monoclinic HfMoAs₄ (space group Cm, monoclinic); PBEsol; formation energy per atom -0.5 eV per atom
rhombohedral ordered Ti₀.₅Zr₀.₅Se₂ (space group R3̄m, rhombohedral), pressure: 10 GPa; HSEsol; theoretical energy gap 0.0 eV
TlGaPAs (space group Pmm2), +1.5% biaxial strain in the (001) plane, other dimensions held; PBEsol (remark: without LO-TO splitting); highest optical phonon frequency at Γ 294 cm-1
tetragonal perovskite SrRuO₃ (space group I4/mcm, tetragonal), ε_biax = -3% in the (001) plane; r2SCAN; average volume per atom 12 Å^3/atom [experimental value: unstrained SrRuO3 (Pnma): volume 12.08 Å³/atom (diffraction)]
monoclinic Ga₃P₂As (space group Cm, monoclinic), Cm-type ordering; MACE-MPA-0 (machine-learned potential); average volume per atom 22 Å^3/atom
MnFeF₄, two-dimensional (2D) nanosheet; PBEsol; total DOS at the Fermi energy 1.098 states/eV per atom; spin polarization around the Fermi energy -100 %
TiC2 (space group P6/mmm), on the lattice of TiB2; PBE; average distance from each atom to its closest neighbor 1.961 Å; average C-site bond length (3 nearest neighbors) 1.751 Å
monoclinic Li₃GdCl₆ (space group C2/c, monoclinic); PBE+U; formation energy per atom -2.4 eV per atom
tetragonal ZnFeO₂ (space group P4/mmm, tetragonal); PW91; average volume per atom 10 Å^3/atom
trigonal AlB₃N₃As (space group P3m1, trigonal), pressure: 1 GPa; r2SCAN+D3(BJ); DOS near EF (about ±0.2 eV) 0.197 states/eV per atom
orthorhombic Na₂ZnBr₄ (space group Pnma, orthorhombic), ε_biax = +0.8% in the (001) plane; PBEsol; reciprocal of the direction-averaged inverse hole effective mass 1.085 m₀; E(ε) − E(0) 0.080 meV per atom; mean in-plane stress (negative in compression) 0.167 GPa
tetragonal AlPO₄ (space group I4̄, tetragonal), ε_biax = -2% in the (001) plane; r2SCAN; lowest zone-center optical phonon frequency (negative if imaginary) 138.8 cm-1; average ε∞ 2.127; static refractive index n(0) averaged over directions 1.458; optical birefringence (extraordinary minus ordinary) 0.008 [experimental value: unstrained AlPO4 (P3221): electronic permittivity 2.32 (in the basal plane, optical value quoted from Weber's handbook); unstrained AlPO4 (berlinite, P3121): refractive index 1.524 (mean of ordinary and extraordinary indices, wavelength not clearly stated)]
Pt2Si3C3Sn2 (space group P3m1); r2SCAN (remark: doubtful: it includes the strain energy of another functional's geometry); formation energy per atom 0.1 eV per atom
trigonal Cd₂HgSe₃ (space group P3m1, trigonal); PBEsol; bulk modulus K 52 GPa
trigonal LaAgOS (space group P3m1, trigonal), +1.2% [11̄00] uniaxial strain; PBEsol; length of lattice vector a 4.160 Å; cell parameter along the c axis 5.778 Å; volumetric mass density 5.719 g/cc; average distance from each atom to its closest neighbor 2.385 Å; shortest La–X distance (X in the first shell) 2.377 Å; maximum first-shell bond length around lanthanum 2.411 Å [experimental value: unstrained LaAgOS (P4/nmm): density 6.3 g/cm³ (directly measured, not from X-ray cell, measured density)]
rhombohedral LiAlO₂ (space group R3m, rhombohedral), pressure: 4.5 GPa; PBE; average electron effective mass 0.49 m₀
tetragonal PtMn (space group P4/mmm, tetragonal); SevenNet-l3i5 (machine-learned potential) (remark: doubtful: it relaxed to a cell whose proportions differ from the given one's by over 8%); average volume per atom 15 Å^3/atom [experimental value: volume 13.79 Å³/atom (diffraction)]
rhombohedral ordered W₀.₅Mo₀.₅S₂ (space group R3m, rhombohedral), (0001) in-plane biaxial strain of +2.4%, no out-of-plane cell relaxation; LDA; reciprocal of the direction-averaged inverse hole effective mass 0.571 m₀
Fe2InSb (space group P-6m2); rSCAN; DOS near EF (about ±0.4 eV) 0.516 states/eV per atom; spin polarization around the Fermi energy -21.85 %; maximum atom-resolved spin moment 2.583 μB
Bi₄SSe₂Te₃, two-dimensional (2D) nanosheet; WC (remark: doubtful); electron affinity χ 4.8 eV
orthorhombic ZnSiN2 (space group Pna21), -2% uniaxial strain along [010]; PBEsol; average volume per atom 10 Å^3/atom
sphalerite ZnSe, ε_biax = -0.75% in the (110) plane; rSCAN; average volume per atom 22 Å^3/atom [experimental value: unstrained ZnSe (F-43m): volume 22.76 Å³/atom (diffraction)]
ZrGa3 (space group I4/mmm); PBE; average volume per atom 18 Å^3/atom [experimental value: volume 17.21 Å³/atom (diffraction)]
WSTe (space group R3m), +1% biaxial strain in the (0001) plane; PBE+D3(BJ); E(ε) − E(0) 2.664 meV per atom; mean in-plane stress (negative in compression) 2.111 GPa
SnZrTiS₆, two-dimensional (2D) nanosheet; PBE; average distance from each atom to its closest neighbor 2.487 Å; vertical distance between the top and bottom atoms 2.898 Å; length of lattice vector a 6.262 Å; average Sn-site bond length (6 nearest neighbors) 2.587 Å
rhombohedral Li₇TaO₆ (space group R3, rhombohedral); LDA; theoretical smallest direct gap 4.771 eV
tetragonal K₂CuCl₄ (space group P4/mmm, tetragonal), lattice fixed to that of K₂PdCl₄; r2SCAN+rVV10 (remark: doubtful); average electron effective mass 1.41 m₀
VMoSe4, sheet; PBE; workfunction 5.4 eV
orthorhombic WCrGe₂Si₂ (space group Amm2, orthorhombic), ε_biax = +3% in the (001) plane; SevenNet-0 (machine-learned potential); average volume per atom 14 Å^3/atom
rhombohedral InGaO₃ (space group R3̄, rhombohedral); PBE0@PBE; theoretical smallest direct gap 3.874 eV [experimental value: InGaO3 (β-Ga2O3 type, C2/m): band gap 3.3 eV (approximate)]
orthorhombic Cd₂MnO₄ (space group Fmmm, orthorhombic); CHGNet 0.3.0 (machine-learned potential); highest zone-center phonon frequency of the computed cell 680.5 cm-1
rhombohedral ordered Sr₀.₅Ca₀.₅O (space group R3̄m, rhombohedral), pressure: 6 GPa; CHGNet 0.3.0 (machine-learned potential); lowest zone-center optical phonon frequency (negative if imaginary) 129.8 cm-1